DFT results

## rhombohedral Mg2Hg3Zn2S7 (R3m)
r²SCAN results
calculated minimum direct band gap: 0.865 eV

## MgAs4O8 (P-1)
WC results
calculated minimum direct band gap: 1.737 eV

## tetragonal ordered PbSe0.5S0.5 (P4/mmm), biaxially strained by +0.75% in the (001) plane
GGA-PBEsol results
remark: doubtful: the gap is so narrow that the bands may be crossed or inverted
calculated minimum direct band gap: 0.130 eV
experiment: unstrained PbSe0.5S0.5 (alloy, Fm-3m): band gap 0.33 eV (300 K)

## triclinic C10H2F4O2S (P-1), at p = 2 GPa
DD-RSH-CAM results
calculated minimum direct band gap: 6.044 eV

## orthorhombic Ca3ScNP2 (Immm)
HSEsol results
calculated minimum direct band gap: 1.337 eV

## orthorhombic Sc2TaN3O (Immm)
HSE results
calculated minimum direct band gap: 1.128 eV
hole effective mass (harmonic mean over directions): 0.597 m_0

## orthorhombic bismuth(III) selenide (Pnma), sheared by +0.75% between the [010] and [001] axes
PBE0-1/3 results
calculated minimum direct band gap: 2.636 eV
experiment: unstrained Bi2Se3 (tetradymite type, R-3m): band gap 0.28 eV

## orthorhombic RbAuSe (Cmcm), biaxially strained by -1% in the (001) plane
HSE results
calculated minimum direct band gap: 3.001 eV

## tetragonal Cs2AgAuCl6 (I4/mmm), under uniaxial strain of +2.4% in the [001] direction
B3LYP results
calculated minimum direct band gap: 1.637 eV

## rhombohedral In5Ga2P6As (R3m)
TASK results
calculated minimum direct band gap: 1.113 eV

## trigonal MgZn5S4Se2 (P3m1), at p = 3 GPa
HSE results
calculated minimum direct band gap: 2.892 eV
hole effective mass (harmonic mean over directions): 0.456 m_0

## SeS (P1), at 1.5 GPa
HSEsol results
calculated minimum direct band gap: 2.646 eV

## monoclinic TCNE (P21/c)
DD-PBE0 results
calculated minimum direct band gap: 4.916 eV

## trigonal SrNiSeO6 (P312), keeping the SrNiTeO6 lattice
MS1 results
calculated minimum direct band gap: 1.665 eV

## Li2HgSnSSe3 (Cm)
HSE results
calculated minimum direct band gap: 1.881 eV
hole effective mass (harmonic mean over directions): 0.457 m_0

## γ-palladium chloride (P21/c)
r²SCAN results
calculated minimum direct band gap: 1.145 eV